{"formula": "ruarsite (RuAsS)", "sg": "P21/c", "xc": "HSE06 with spin-orbit coupling where it matters, averaged at 300 K, over all directions", "mean hole mass in HSE06 [mₑ]": 0.71}
{"formula": "tetragonal CdBe4Te5", "sg": "I-4m2, No. 119", "xc": "HSE06 with spin-orbit coupling where it matters, averaged at 300 K, over all directions", "mean hole mass in HSE06 [mₑ]": 0.45}
{"formula": "Be2SnGeP4", "sg": "I-4", "xc": "HSE06 with spin-orbit coupling where it matters, averaged at 300 K, over all directions", "mean hole mass in HSE06 [mₑ]": 0.40}
{"formula": "monoclinic Ag2CdSnSe2S2", "sg": "Pc, No. 7", "case": "carriers: holes", "xc": "HSE06 with spin-orbit coupling where it matters, averaged at 300 K, over all directions", "mean hole mass in HSE06 [mₑ]": 1.00}
{"formula": "AgCdAlTe3", "sg": "Cm", "xc": "HSE06 with spin-orbit coupling where it matters, averaged at 300 K, over all directions", "mean hole mass in HSE06 [mₑ]": 0.39}
{"formula": "cubic ordered Hg0.25Cd0.75Te", "sg": "P-43m, No. 215", "xc": "HSE06 with spin-orbit coupling where it matters, averaged at 300 K, over all directions", "mean hole mass in HSE06 [mₑ]": 0.48}
{"formula": "monoclinic AgCdInS3", "sg": "Cm, No. 8", "xc": "HSE06 with spin-orbit coupling where it matters, averaged at 300 K, over all directions", "mean hole mass in HSE06 [mₑ]": 0.77}
{"formula": "pyrite platinum diphosphide", "xc": "HSE06 with spin-orbit coupling where it matters, averaged at 300 K, over all directions", "mean hole mass in HSE06 [mₑ]": 0.23}
{"formula": "monoclinic Ag2HgSnSeS3", "sg": "Cm, No. 8", "xc": "HSE06 with spin-orbit coupling where it matters, averaged at 300 K, over all directions", "mean hole mass in HSE06 [mₑ]": 0.63}
{"formula": "chalcopyrite CuBS2", "xc": "HSE06 with spin-orbit coupling where it matters, averaged at 300 K, over all directions", "mean hole mass in HSE06 [mₑ]": 0.91}
{"formula": "Cu4CdZnSn2S8", "sg": "P-42m", "xc": "HSE06 with spin-orbit coupling where it matters, averaged at 300 K, over all directions", "mean hole mass in HSE06 [mₑ]": 0.88}
{"formula": "hexagonal PrCd3P3", "sg": "P6_3/mmc, No. 194", "xc": "HSE06 with spin-orbit coupling where it matters, averaged at 300 K, over all directions", "remark": "without spin-orbit coupling", "mean hole mass in HSE06 [mₑ]": 0.43}
{"formula": "GaAlSb2", "sg": "R3m", "xc": "HSE06 with spin-orbit coupling where it matters, averaged at 300 K, over all directions", "mean hole mass in HSE06 [mₑ]": 0.34}
{"formula": "tetragonal thallium gallium ditelluride", "sg": "I4/mcm, No. 140", "measured": "hole mass 0.73 m_e (Hall effect analysis)", "xc": "HSE06 with spin-orbit coupling where it matters, averaged at 300 K, over all directions", "mean hole mass in HSE06 [mₑ]": 0.46}
{"formula": "GaAl2As3", "sg": "Cc", "xc": "HSE06 with spin-orbit coupling where it matters, averaged at 300 K, over all directions", "mean hole mass in HSE06 [mₑ]": 0.50}
{"formula": "CuHgInTe3", "sg": "Cc", "case": "carriers: holes", "xc": "HSE06 with spin-orbit coupling where it matters, averaged at 300 K, over all directions", "mean hole mass in HSE06 [mₑ]": 0.38}
{"formula": "Y2Se3", "sg": "Ia-3", "case": "carriers: holes", "xc": "HSE06 with spin-orbit coupling where it matters, averaged at 300 K, over all directions", "mean hole mass in HSE06 [mₑ]": 0.99}
{"formula": "tetragonal MgGa2SiN4", "sg": "I-42m, No. 121", "xc": "HSE06 with spin-orbit coupling where it matters, averaged at 300 K, over all directions", "mean hole mass in HSE06 [mₑ]": 1.17}
{"formula": "orthorhombic Ag2GeS3", "sg": "Cmc2_1, No. 36", "xc": "HSE06 with spin-orbit coupling where it matters, averaged at 300 K, over all directions", "mean hole mass in HSE06 [mₑ]": 1.16}
{"formula": "monoclinic CdSnSbP", "sg": "Cc, No. 9", "xc": "HSE06 with spin-orbit coupling where it matters, averaged at 300 K, over all directions", "mean hole mass in HSE06 [mₑ]": 0.25}
{"formula": "CdAu2GeTe2Se2", "sg": "C2", "xc": "HSE06 with spin-orbit coupling where it matters, averaged at 300 K, over all directions", "mean hole mass in HSE06 [mₑ]": 0.80}
{"formula": "rhombohedral CdAl4As4S", "sg": "R3m, No. 160", "xc": "HSE06 with spin-orbit coupling where it matters, averaged at 300 K, over all directions", "mean hole mass in HSE06 [mₑ]": 0.59}
{"formula": "monoclinic Ag2HgSiTe3Se", "sg": "Cm, No. 8", "xc": "HSE06 with spin-orbit coupling where it matters, averaged at 300 K, over all directions", "mean hole mass in HSE06 [mₑ]": 0.30}
{"formula": "tetragonal Ag2ZnGeTe4", "sg": "I-4, No. 82", "xc": "HSE06 with spin-orbit coupling where it matters, averaged at 300 K, over all directions", "mean hole mass in HSE06 [mₑ]": 0.34}